monoclinic SnPbZnMgS₄ (P2/m, No. 10) | DFT-PBEsol | bulk elastic modulus: 72 GPa
orthorhombic TeO₂ (Pmc2₁, No. 26) | HSE06+D3(BJ) (remark: without LO-TO splitting) | top zone-centre optical mode: 836 1/cm [experimental value: TeO2 (P43212): highest zone-centre phonon = 786 cm⁻¹ (single crystal, 85 K, Raman scattering)]
TiO₂(B) (C2/m, No. 12) | DFT-r2SCAN (remark: without LO-TO splitting) | top zone-centre optical mode: 851 1/cm [experimental value: TiO2 (C2/m): highest zone-centre phonon = 857 cm⁻¹ (nanostructure, Raman spectroscopy)]
monoclinic GaTlSSe (C2/m, No. 12), [100] axis strained uniaxially by -1.5% | optB86b-vdW | computed smallest direct gap: 0.784 eV
hexagonal VLiTe₂ (P6₃/mmc, No. 194), +1% (0001) biaxial strain | DFT-HSE06 | average volume per atom: 21.3 Å^3/atom
monoclinic C₂H₃AgClN (P2₁/m, No. 11), at p = 6 GPa | TASK | computed smallest direct gap: 3.596 eV
monoclinic Ga₃InNAs₃ (Cm, No. 8) | DFT-r2SCAN | average volume per atom: 20.8 Å^3/atom
monoclinic Mg₂SiGeO₆ (C2/m, No. 12) | WC | average volume per atom: 8.8 Å^3/atom
tetragonal AuZr₂Sc₂ (I4/mmm, No. 139) | DFT-r2SCAN | formation energy per atom: -0.33 eV/atom
tetragonal MgB₂GeN₄ (I-42m, No. 121), uniaxial [100] strain of +2.4%, laterally clamped | GW (G₀W₀@HSE06) | computed Eg: 4.75 eV
rhombohedral In₃BSbAs₃ (R3m, No. 160) | DFT-HSE06 (remark: doubtful) | computed smallest direct gap: 0.348 eV
In2GaAsSb2 (P-4m2) | DFT-r2SCAN (remark: without LO-TO splitting) | top zone-centre optical mode: 219 1/cm
tetragonal SrCl₂ (P4₂/mnm, No. 136), in the CaCl₂ lattice | B3PW91 | computed smallest direct gap: 7.523 eV [experimental value: unstrained SrCl2 (Fm-3m): band gap = 7.5 eV (Cl K and L2)]
monoclinic ordered GeI₁.₂₅Br₀.₇₅ (Cm, No. 8) | r2SCAN+rVV10 | D_calc: 4.812 g cm⁻³ | mean nearest-neighbor separation: 2.832 Å | a: 14.34 Å | b-axis lattice constant: 8.301 Å | c-axis lattice parameter: 6.757 Å | conventional unit cell angle β: 91.44 °
orthorhombic RhV (Pmma, No. 51) | DFT (LDA) | formation energy per atom: -0.34 eV/atom
CuAlSnTe4 (I-4) | DFT-r2SCAN | formation energy per atom: -0.32 eV/atom
cubic CsCdCl3 (Pm-3m) | DFT-PBEsol | computed Eg: 1.67 eV [experimental value: CsCdCl3 (P63/mmc): optical gap = 4.75 eV (optical absorption)]
In5AlP6 (P3m1) | HISS | effective mass of electrons: 0.13 m_e
cubic TaLi₃S₄ (P-43m, No. 215) | DFT (LDA) | average volume per atom: 25.6 Å^3/atom
monoclinic ZnBe₃SeTe₃ (Pm, No. 6), (100) biaxial strain, ε∥ = +2%, ε⊥ = 0 | GFN1-xTB (tight binding) | energy difference ΔE with respect to the unstrained lattice: 10.05 meV per atom | average in-plane stress (σxx + σyy)/2 (tensile > 0): 3.492 GPa
rhombohedral GaMg₃La₄ (R-3m, No. 166) | DFT-r2SCAN | min. optical phonon freq. at Γ (imag. as negative): 60.97 1/cm
Ti2Hf3CN4 (P-6m2) | PET-OMat-S (machine-learned potential) | bulk elastic modulus: 224 GPa
Y3RuZn2 (P4/mmm) | DFT-PBEsol | bulk elastic modulus: 81 GPa
monoclinic AlGaIn₃P₅ (Cm, No. 8) | r2SCAN+SOC | average volume per atom: 23.4 Å^3/atom
cubic SnPtAgLi (F-43m, No. 216) | PET-OMAD-S (machine-learned potential) | bulk elastic modulus: 107 GPa
orthorhombic Cd₃BeSe₂Te₂ (Pmm2, No. 25) | DFT-PBEsol | speed of sound (shear waves, polycrystal): 1.778 km s⁻¹ | ΘD (elastic): 196.2 K
monoclinic Ag₂La₂Ca₂SeS₅ (Cm, No. 8) | DFT-r2SCAN | mean first-shell distance ⟨R⟩ for the Ca site: 3.024 Å
orthorhombic Sn₂CdPbTe₄ (Pmmm, No. 47) | r2SCAN+rVV10 | formation energy per atom: -0.36 eV/atom
hexagonal W₃NbCN₃ (P-6m2, No. 187) | BEEF-vdW | DOS near EF (about ±0.2 eV): 0.366 states/eV per atom
rhombohedral Sc₂GeTe (R-3m, No. 166) | DFT-PBEsol | min. optical phonon freq. at Γ (imag. as negative): 127.0 1/cm | phonon-limited basal-plane resistivity at 300 K: 19.13 μΩ-cm | e-ph resistivity at 300 K (I ∥ c): 20.54 μΩ-cm | electron-phonon coupling constant λ: 0.123 | mean free path of electrons at 300 K: 20.59 nm
rhombohedral PbNa₂Se₂O₈ (R-3m, No. 166) | DFT-r2SCAN | direction-averaged hole mass mh (harmonic mean): 2.095 m_e
tetragonal Sb₂CrO₂Te₃ (I4/mmm, No. 139) | DFT-PBEsol | formation energy per atom: -0.46 eV/atom